Mn2FeCoNi2 (space group P3m1), on the lattice of Mn2FePtNi2 | SOGGA | DOS within ~0.2 eV of E$_{F}$ 1.179 states/eV per atom | spin polarization around the Fermi energy -56.25 % | largest atomic spin magnetic moment 3.291 μ_B
SnGeSSe$_{3}$ (space group P3m1, No. 156), +2.4% biaxial strain in the (0001) plane | BEEF-vdW | elastic strain energy 9.874 meV atom⁻¹ | average in-plane normal stress (+ tensile, − compressive) 2.345 GPa
LaRuSbO$_{6}$ (space group P312, No. 149) | LDA (remark: doubtful: it includes the strain energy of another functional's geometry) | formation enthalpy -2.2 eV per atom
ScSb$_{3}$S$_{3}$Te$_{3}$ (space group Pm, No. 6) | rMS-RPBEl (remark: doubtful: it includes the strain energy of another functional's geometry) | formation enthalpy -0.5 eV per atom
RbK2Cu3P2 (space group R-3m), +0.75% [11-20] uniaxial strain | HSE06 | volume 25 Å³/atom
Cr$_{13}$CoIr$_{2}$ (space group P4/mmm, No. 123), on the lattice of Fe13CoIr2 | PBEsol (remark: doubtful) | polycrystalline transverse sound velocity 3.594 km/s | elastic-constant Debye temperature T$_{D}$ 527.2 K
NbV$_{5}$ (space group P$\bar{3}$m1, No. 164), -1% uniaxial strain along [0001] | WC | theoretical band gap 0.0 eV
CH4N2Se (space group P21212), at 1 GPa | N12 (remark: doubtful) | m$_{h}$* (harmonic average over directions) 1.212 m_e
TeAsI (space group P2$_{1}$/m, No. 11), +2.4% biaxial strain in the (100) plane | evGW@r2SCAN | theoretical band gap 1.4 eV
Sr$_{2}$ReCdO$_{6}$ (space group Fm$\bar{3}$m, No. 225) | SevenNet-l3i5 (machine-learned potential) | volume 14 Å³/atom
beta-oxygen (O), +2% biaxial strain in the (0001) plane | rVV10 (remark: doubtful) | m$_{h}$* (harmonic average over directions) 4.267 m_e
P$_{4}$Te$_{3}$ (space group R$\bar{3}$m, No. 166) | HSE06 | theoretical band gap 0.0 eV
Sr2CrTaO6 (space group P4/mbm), spins ferromagnetic | r²SCAN | net spin moment 0.3 μB/atom
BiAlCl$_{6}$ (space group R$\bar{3}$, No. 148) | BEEF-vdW | c$_{33}$ 57.35 GPa | c$_{44}$ 26.49 GPa | Poisson's ratio ν$_{H}$ in the Hill approximation 0.221 | longitudinal sound velocity v$_{l}$ (polycrystalline) 3.794 km/s | polycrystalline transverse sound velocity 2.270 km/s | elastic-constant Debye temperature T$_{D}$ 252.8 K
Mg3Zn3Se5Te (space group P3m1) | AM05 (remark: doubtful: it includes the strain energy of another functional's geometry) | formation enthalpy -0.9 eV per atom
W3Co2Al3 (space group P-62m) | r²SCAN | formation enthalpy 0.1 eV per atom
Ir$_{3}$Pt$_{2}$Ni (space group C2/m, No. 12) | r2SCAN+rVV10 | volume 14 Å³/atom
Sc$_{2}$In$_{2}$N$_{3}$F$_{3}$ (space group C2, No. 5) | LAK | conduction-band effective mass 0.41 m_e
Pd$_{10}$Au$_{2}$SeS (space group I4/mmm, No. 139), +1% uniaxial strain along [001] | r²SCAN | average lateral strain -0.369 %
lanthanum zirconate (La$_{2}$Zr$_{2}$O$_{7}$) (space group Fd$\bar{3}$m, No. 227) | MS0 | volume 14 Å³/atom; vs observed: volume 14.26 Å³/atom (diffraction)
C28H16N2 (space group C2/c), at 1.5 GPa | r2SCAN+D3(BJ) (remark: without LO-TO splitting) | highest optical phonon frequency at Γ 3241 cm^-1
ZrNb$_{2}$Si$_{2}$C$_{5}$ (space group P3m1, No. 156) | PBEsol | volume 13 Å³/atom
Ru$_{2}$PtAl$_{4}$ (space group R$\bar{3}$m, No. 166) | HSE06 | theoretical band gap 0.0 eV
ZnTi$_{2}$Te$_{4}$ (space group C2/m, No. 12) | HSEsol+SOC | theoretical band gap 0.0 eV
C9H6FNO3Se (space group P-1), on the lattice of C9H6FNO3S | r2SCAN+D3(BJ)-ATM (remark: doubtful) | conduction-band effective mass 3.16 m_e
CaSb$_{2}$RuO$_{6}$ (space group R3, No. 146), -1.5% uniaxial strain along [0001] | r²SCAN | DOS within ~0.2 eV of E$_{F}$ 0.219 states/eV per atom | spin polarization around the Fermi energy -99.95 % | largest atomic spin magnetic moment 1.417 μ_B
FePt5 (space group C2/m) | PBEsol (remark: doubtful: the run may have ended in a false, metastable or unconverged electronic or spin state) | D$_{calc}$ 20.06 g cm⁻³ | mean nearest-neighbour (NN) spacing 2.655 Å | lattice constant a 11.79 Å | cell length b 2.727 Å | c 5.460 Å | angle β between the conventional lattice vectors a and c 103.4 degrees
LiVSe$_{2}$ (space group R3m, No. 160), +1.5% biaxial strain in the (0001) plane, other dimensions held | mBJ | m$_{h}$* (harmonic average over directions) 1.417 m_e
Sn$_{8}$S$_{4}$SeTe$_{3}$ (space group C2/m, No. 12), +2% uniaxial strain along [001] | r²SCAN | d$_{max}$ from S to its first coordination shell 3.260 Å | average lateral strain -0.568 %
Ti$_{6}$Ga$_{2}$C (space group Fm$\bar{3}$m, No. 225) | PET-OMat-S (machine-learned potential) | c$_{44}$ 71.13 GPa | Poisson's ratio ν$_{H}$ in the Hill approximation 0.361 | longitudinal sound velocity v$_{l}$ (polycrystalline) 5.816 km/s | polycrystalline transverse sound velocity 2.715 km/s | elastic-constant Debye temperature T$_{D}$ 367.1 K
LiHfPd$_{2}$ (space group Fm$\bar{3}$m, No. 225), on the lattice of MgHfPd2 | r²SCAN | theoretical band gap 0.0 eV
C$_{2}$H$_{6}$Hg (space group P2$_{1}$/c, No. 14), at 2 GPa | rVV10 | m$_{h}$* (harmonic average over directions) 1.607 m_e